Simulation summary

| formula | space group | case | theory | result | experimental value |
|---|---|---|---|---|---|
| Ti3AlC2 MAX phase | - | (10-11)-oriented surface | r²SCAN | surface energy σ 2.31 J/m² | - |
| Ti6NiPd | P4mm, tetragonal | - | r²SCAN | incompressibility 131 GPa | - |
| Ac2MgGeO6 | Cmc21, orthorhombic | (110)-oriented surface | r²SCAN | ionisation energy 5.42 eV | - |
| BiVO4 | P21/c | - | r²SCAN | heat of formation -2.10 eV/atom | - |
| Ru2IrPt2Au2 | Pnma, orthorhombic | - | r²SCAN | density 18.35 g/cc; energy above the lowest-energy combination of other phases 46 meV/atom; cohesive energy (E_coh) 5.40 eV/atom; N(EF) 0.63 per eV per atom | - |
| Ta4Ru | I4/m, tetragonal | - | r²SCAN | density 16.10 g/cc; energy above the lowest-energy combination of other phases 8 meV/atom; cohesive energy (E_coh) 7.88 eV/atom; N(EF) 0.57 per eV per atom | - |
| B6N5 | C2/m, monoclinic | - | HISS | calculated electronic band gap at the HISS level 0.00 eV | - |
| SrY2Ga2O5S2 | I4/mmm, tetragonal | - | r2SCAN+rVV10 | density 5.55 g/cc; energy above the lowest-energy combination of other phases 105 meV/atom; cohesive energy (E_coh) 5.81 eV/atom | - |
| La4Si4O13 | P-1, triclinic | - | r²SCAN | net magnetic moment μ 0.00 μB per atom | - |
| NbRh4Te | I4/mmm | - | r²SCAN | mean atomic volume 18.0 Å^3/atom | - |
| scheelite-type YVO4 | I41/a | (112) surface | r2SCAN+U | surface energy σ 1.03 J/m² | - |
| Sn7Te8 | P4/mmm, tetragonal | - | r2SCAN+rVV10 | mean atomic volume 32.2 Å^3/atom | - |
| Gd4Bi2O | Pmmn, orthorhombic | - | r2SCAN+rVV10 | density 9.80 g/cc; energy above the lowest-energy combination of other phases 113 meV/atom; cohesive energy (E_coh) 5.07 eV/atom; N(EF) 0.31 per eV per atom | - |
| Ti5AlGeSi8 | P-1, triclinic | - | r²SCAN | incompressibility 142 GPa | - |
| Al2GeS4 | P-3m1 | - | r2SCAN+D4 | mean atomic volume 21.2 Å^3/atom | - |
| Na2Si4O9 | P21/c, monoclinic | element: Si | an NMR calculation (GIPAW in r2SCAN-L) | maximum span Ω of the ²⁹Si magnetic shielding tensor 123 ppm | - |
| TlGa9(OH)10F20 | P-1 | - | r²SCAN | self-trapping energy for holes 1.47 eV; hole polaron level above the VBM 3.25 eV | - |
| Al4AsP3 | P63mc | - | DD-r2SCANH with spin-orbit coupling | difference between the lowest direct and fundamental band gaps (E_dir − Eg) in DD-r2SCANH 0.00 eV | - |
| cubic CsPbCl3 | Pm-3m, cubic | - | r²SCAN | mean atomic volume 36.5 Å^3/atom | volume 35.22 Å³/atom (diffraction) |
| Tl3ScIn2Se6 | C2/m, monoclinic | - | r2SCAN+rVV10 | net magnetic moment μ 0.00 μB per atom | - |
| Zn2SI2 | P3m1, trigonal | - | r2SCAN+rVV10 | mean atomic volume 27.8 Å^3/atom | - |
| MgPt3Sn5 | Imm2, orthorhombic | (101)-oriented surface | r²SCAN | surface energy σ 0.74 J/m² | - |
| Ni8Zn8B | I4/mmm, tetragonal | - | r²SCAN | net magnetic moment μ 0.00 μB per atom | - |
| Na3IrAu2Sn3 | P-62m | - | r²SCAN | density 8.70 g/cc; energy above the lowest-energy combination of other phases 8 meV/atom; cohesive energy (E_coh) 3.33 eV/atom; N(EF) 0.37 per eV per atom | - |